B1 lithium bromide by r2SCAN+D4 -> effective isotropic shear modulus μ 19.5 GPa, isotropic Young's modulus 47.7 GPa, aggregate Poisson's ratio 0.225, C11 50.9 GPa, C12 17.9 GPa, C13 17.9 GPa [measured: shear modulus = 14.7 GPa (rock salt, 300 K, Hill average of single-crystal elastic constants, ultrasonic pulse), Young's modulus = 37.67 GPa (NaCl structure, polycrystal, 298 K, Voigt-Reuss-Hill average of single-crystal constants, from single-crystal elastic constants), Poisson's ratio = 0.267 (single crystal, 300 K), C11 = 39.4 GPa (300 K), C12 = 18.8 GPa (single crystal, 298 K)]